Calculated properties

Compound  Space group  Case  Functional  Remark  Result  expt.
1T-titanium ditelluride  P-3m1  -  r2SCAN+rVV10  -  mass per unit volume 6.14 g/cm3; E$_{hull}$ (compound itself excluded from the hull) -34 meV atom⁻¹; cohesion energy 4.14 eV/atom; total DOS at the Fermi energy 0.42 per eV per atom  density = 6.34 g/cm³ (hexagonal), cohesive energy = 3.84 eV per atom (heats of formation)
Ge$_3$SeTe$_2$  P3m1  -  r2SCAN  -  E$_f$ -0.07 eV/atom  -
KNaSiF6  F-43m  -  r2SCAN+rVV10  -  cell volume per atom 13.6 Å^3/atom  KNaSiF6 (Pnma): volume = 13.94 Å³/atom (diffraction)
antiperovskite AgFe$_3$N  -  -  r2SCAN  -  cell volume per atom 11.7 Å^3/atom  -
K2TaO3(OH)  Cm  -  r2SCAN  -  shear modulus 40.9 GPa; Young's modulus 102 GPa  -
Ag$_3$AsHgO$_4$  P1  -  HSE06  -  theoretical E$_g$^dir 2.39 eV; theoretical SOC-corrected band gap 1.93 eV  -
As$_2$Cs$_2$Sn  Ibam  -  HSE06  -  theoretical energy gap 1.57 eV  -
In$_2$MoS$_2$  P-3m1  -  r2SCAN+rVV10  -  current spin polarization P (majority minus minority) 0.0 %; √⟨v_F²⟩ 10.77 10⁵ m/s; ρ × λ 23.0 10⁻¹⁶ Ω m²; ρλ along the best axis 15.4 10⁻¹⁶ Ω m²; highest Drude plasma frequency along any direction 6.28 eV  -
La$_4$Sb$_3$  I-43d  -  r2SCAN  -  cell volume per atom 32.8 Å^3/atom  volume = 31.89 Å³/atom (diffraction)
BaB2Se4  I422  -  r2SCAN  -  net magnetization 0.00 μB per atom  -
K2NiF4-type barium orthoplumbate  -  -  r2SCAN  -  E$_f$ -2.22 eV/atom  -
NaCuHfSe3  Cmcm  gap: HSE06, wavelength: 589, thickness: 500  r2SCAN with independent particles and HSE06's gap, where absorption reaches 1 per μm  by direct transitions alone, 0.06 eV above the indirect gap  photon energy at α = 1 × 10⁴ cm⁻¹ 1.13 eV  -
AlHTi$_2$Zr  P4/mmm  -  r2SCAN  -  highest magnetic moment on any atom 0.45 μ_B; magnetisation μ$_{0M}$ 0.00 T; absolute value of the spin polarization at E$_F$ 0.0 %; E(lowest non-FM order) − E(FM) -10.5 meV per magnetic atom  -
NdSbTe$_3$Y  Pm  -  r2SCAN+rVV10  -  mass per unit volume 6.97 g/cm3; E$_{hull}$ (compound itself excluded from the hull) 25 meV atom⁻¹; total DOS at the Fermi energy 0.13 per eV per atom  -
Ba$_2$ClSb  R-3m  -  r2SCAN+rVV10  -  cell volume per atom 38.9 Å^3/atom  -
Li$_2$O$_2$ (lithium peroxide)  P-62m  temperature: 300  r2SCAN  -  LTC in the direction of easiest heat flow at 300 K from the phonon Boltzmann equation at the r2SCAN level 10.37 W/(m K); isotropic average of the lattice thermal conductivity tensor at 300 K without isotopic disorder (phonon Boltzmann equation, r2SCAN meta-GGA) 7.98 W/(m K); Γ$_{4ph}$/Γ$_{total}$ of heat-carrying phonons at 300 K (r2SCAN, BTE) 12 %; thermal-conductivity-weighted median phonon mean free path at 300 K from r2SCAN BTE calculations 7.6 nm  -
LaPt3Al2  P6/mmm  -  r2SCAN  -  E$_f$ -1.19 eV/atom  -
Ga$_3$Re  Pnma  -  r2SCAN  -  cell volume per atom 16.1 Å^3/atom  -
Li2SnGeS4  I-42m  -  HSE06  -  theoretical E$_g$^dir 2.47 eV  -
Ag$_{11}$Yb$_3$  Amm2  -  r2SCAN  -  shear modulus 20.2 GPa; Young's modulus 55 GPa  -
Sb$_2$O$_3$ (antimony trioxide)  Pccn  -  an optimally tuned hybrid with spin-orbit coupling  -  theoretical energy gap 3.14 eV  optical gap = 3.32 eV (taking the transition as direct, at an unstated temperature, by diffuse reflectance, on a powder)
Li$_2$PtH$_6$ (lithium hexahydridoplatinate(IV))  Fm-3m  -  r2SCAN  -  mass per unit volume 4.77 g/cm3; E$_{hull}$ (compound itself excluded from the hull) -52 meV atom⁻¹; cohesion energy 2.96 eV/atom  -
O$_6$Rb$_2$TiU  R3m  -  r2SCAN  -  theoretical energy gap 2.04 eV  -
BaBr$_3$Na  Pnma  -  r2SCAN  -  E$_f$ -2.22 eV/atom  -
TiNF (titanium nitride fluoride)  P4/nmm  -  r2SCAN+D4  -  E$_f$ -2.40 eV/atom  -
Cl$_3$FRbSb  P2$_1$/m  -  r2SCAN  -  cell volume per atom 33.6 Å^3/atom  -
cesium silver antimony chloride double perovskite  Fm-3m  -  DD-RSH-CAM with spin-orbit coupling  -  theoretical E$_g$^dir − E$_g$ (DD-RSH-CAM) 1.06 eV  -
Ge$_2$I$_5$Tl  I4/mcm  -  r2SCAN+rVV10  -  mass per unit volume 5.73 g/cm3; E$_{hull}$ (compound itself excluded from the hull) 54 meV atom⁻¹; cohesion energy 2.58 eV/atom  -
SrCa3Zr4O12  P42mc  -  PBEsol, of the electrons alone, at long wavelengths  -  real part of the refractive index 2.160; birefringence δ 0.015  -
KNaS  Pnma  -  r2SCAN  -  low-frequency dielectric constant 7.7  -
Ac2SnCl2  P-3m1  -  HSE06  -  theoretical energy gap 0.90 eV  -
B$_5$H$_2$InO$_{10}$  C2  -  r2SCAN  -  K$_0$ 197 GPa  -